DFT results

marcasite-type RuSb2 / GGA-PBE / average volume per atom: 21.9 Å³/atom [experiment: volume 21.05 Å³/atom (diffraction)]
Cr3B4 (Immm, orthorhombic) / GGA-PBE / average volume per atom: 8.0 Å³/atom [experiment: volume 8.20 Å³/atom (diffraction)]
α-K2Hg3Sn2S8 / HSE / theoretical min. direct gap: 2.94 eV
CuCrO2 (R-3m, rhombohedral) / HSE (remark: the highest of several in any direction) / Γ-point LO phonon wavenumber: 777 cm⁻¹
layered perovskite Sr2RuO4 / HSEsol / theoretical band-gap energy: 1.40 eV
Rh2Si (Pnma, orthorhombic) / vdW-DF3-opt2 / site-resolved spin magnetic moment of Rh: 0.00 Bohr magnetons
chalcopyrite CuInSe2 / HSEsol / compression modulus: 65 GPa [experiment: bulk modulus 75 GPa]
delafossite CoPdO2 (R-3m, rhombohedral) / DFT-LDA / average volume per atom: 9.8 Å³/atom